According to DFT-r2SCAN, tetragonal In$_{2}$ZnTi (P4/mmm) has a C11 of 170 GPa, a C12 of 54.6 GPa, a C13 of 57.8 GPa, a C33 of 167 GPa, a C44 of 51.7 GPa and a C66 of 56.1 GPa.
At the DFT-r2SCAN level, Rb2Mg2TeO6 (C2/m) shows a distance to the convex hull of 0.0 meV/atom, a cohesive energy of 4.26 eV atom⁻¹, a ρ of 4.53 g cm⁻³ and a formation energy with SOC of -2.048 eV atom⁻¹.
At the r2SCAN+rVV10 level, triclinic C$_{8}$H$_{10}$FeN$_{4}$O$_{6}$S$_{2}$ (P$\bar{1}$) shows an onset of opposite-spin states below the top of the valence band of 1.15 eV and an opposite-spin CBM relative to the overall CBM of 0.46 eV.
At the r2SCAN+rVV10 level, triclinic C$_{13}$H$_{15}$AlN$_{2}$ (P$\bar{1}$) shows a rate of change of the band gap with pressure of 17.6 meV/GPa, a calculated change in band gap per unit volumetric strain of -0.18 eV, a calculated a$_{V}$ (lowest direct gap) of -0.21 eV and a bulk modulus under hydrostatic loading of 10.5 GPa.
At the r2SCAN+rVV10 level, triclinic C$_{5}$H$_{9}$NO$_{6}$S (P$\bar{1}$) shows an average electron effective mass of 6.90 m₀.
According to r2SCAN+U, olivine LFP has an average volume per atom of 10.4 Å³ per atom. Experiment gives it a volume of 10.39 Å³/atom (293 K, diffraction).
At the DFT-r2SCAN level, orthorhombic In$_{2}$Au$_{3}$Sb (Cmcm) shows an average Bader volume of Au of 23.8 Å³, an average Bader volume of In of 20.3 Å³ and an average Bader volume of Sb of 24.5 Å³.
At the DFT-r2SCAN level, tetragonal AlCu$_{4}$La$_{2}$Si$_{3}$ (P$\bar{4}$m2) shows a ħω_p of 4.59 eV, an rms electron group velocity at E$_{F}$ of 6.43 ×10⁵ m/s, a figure of merit ρ$_{0λ}$ of 15.5 ×10⁻¹⁶ Ω m², a minimum unscreened plasma frequency of 3.64 eV, a maximum plasma frequency of 5.00 eV and a resistivity–mean free path product along the best axis of 13.0 ×10⁻¹⁶ Ω m².
According to r2SCAN+rVV10, trigonal Y$_{2}$PI$_{2}$ (P$\bar{3}$m1) has a density of states at the Fermi energy including spin-orbit interaction of 0.28 per eV per atom.
According to DFT-r2SCAN, trigonal Ga$_{2}$AgCuY$_{2}$ (P3m1) has a ρλ figure of merit along the worst transport axis of 26.1 ×10⁻¹⁶ Ω m².
According to r2SCAN+rVV10, monoclinic Pu$_{2}$PaCs$_{3}$S$_{6}$ (C2/m) has a magnetization M of 1.00 μB per atom.
At the DFT-r2SCAN level, trigonal Li$_{2}$RaMgP$_{2}$O$_{8}$ (P$\bar{3}$) shows an electron eff. mass (ab plane) of 0.47 m₀ and an electron effective mass m$_{e}$* along the c direction of 0.49 m₀.
According to DFT-r2SCAN, LaMg5Ga2 (Immm) has a shear modulus of 34.1 GPa, an E of 83.4 GPa, a Poisson's ratio ν of 0.22, a ρ of 3.60 g cm⁻³, a bulk modulus under hydrostatic loading of 50.0 GPa and an elastic anisotropy index Aᵁ of 0.80.
According to DFT-r2SCAN, rhombohedral RhSc$_{3}$S$_{6}$ (R$\bar{3}$) has a C11 of 135 GPa, a C12 of 40.5 GPa, a C13 of 52.4 GPa, a C33 of 124 GPa, a C44 of 56.3 GPa and a C14 of -2.5 GPa.
At the r2SCAN+U level, trigonal U$_{2}$CeRb$_{3}$O$_{9}$ (P3m1) shows an average volume per atom of 16.5 Å³ per atom.
According to r2SCAN+U, monoclinic ZrCrCa$_{2}$O$_{6}$ (P2$_{1}$/c) has an average volume per atom of 11.7 Å³ per atom.